DFT results

PBEsol predicts that K2ScSbTe2S2 (P2/m) has a volume per atom of 29.0 Å³/atom.
r²SCAN+D3(BJ) gives InSb₃STeSe₄ (Cm, no. 8) an average bond length from Te to its 3 closest atoms of 2.914 Å and an average bond length from Se to its 3 closest atoms of 2.794 Å.
PBEsol predicts that Nb₃W₂Al (P4/mmm, no. 123) (remark: without LO-TO splitting) has an ω_max(Γ) of 320 cm-1.
PET-OMat-S (machine-learned potential) predicts that FeGa₂Te₄ (P4̄2m, no. 111) (-3.6% uniaxial deformation along [001]) (remark: not the ground state) has an E_strain of 2.779 meV per atom and a uniaxial stress (+ tensile, − compressive) of -0.826 GPa.
PBEsol predicts that 1T-palladium diselenide (P = 15 GPa) has a ΔV/V of -12.34 %.
MACE-MPA-0 (machine-learned potential) predicts that Ti4TaC4 (I4/m) has a volume per atom of 11.4 Å³/atom.
r2SCAN gives BaSb2Al2O7 (R32) (+2.4% uniaxial strain along [11-20]) a c-axis lattice parameter of 23.89 Å, a theoretical density of 4.351 g/cm3, an average distance from each atom to its closest neighbor of 1.873 Å, a minimum first-shell distance around Al of 1.715 Å, a maximum first-shell bond length around aluminum of 1.775 Å and an average strain perpendicular to the loading direction of -0.715 %.
N12 gives MgGeN2 (R-3m) (+3% biaxial strain in the (10-10) plane) a calculated lowest direct bandgap of 2.758 eV. Experimentally, MgGeN2 (Pna21) has a band gap of 4.28 eV (film, optical transmittance).
TPSS gives RhPt₂Mg₃ (P4/mmm, no. 123) (remark: doubtful: it includes the strain energy of another functional's geometry) an enthalpy of formation of -0.68 eV per atom.
r2SCAN predicts that Sc₂NbZn (P4/mmm, no. 123) (-3.6% biaxial (100) strain at constant perpendicular cell length) has a softest optical mode frequency at q = 0 (negative if unstable) of 133.0 cm-1.
MACE-MPA-0 (machine-learned potential) predicts that Rb₃ClBr₂ (P3̄m1, no. 164) has a volume per atom of 40.7 Å³/atom.
HISS predicts that silicon dioxide (C2, no. 5) ((010) biaxial strain, ε = -0.8%) has a calculated lowest direct bandgap of 8.490 eV. Measurements on unstrained SiO2 (P42/mnm) find an optical gap of 8.75 eV (single crystal, 290 K, optical absorption threshold).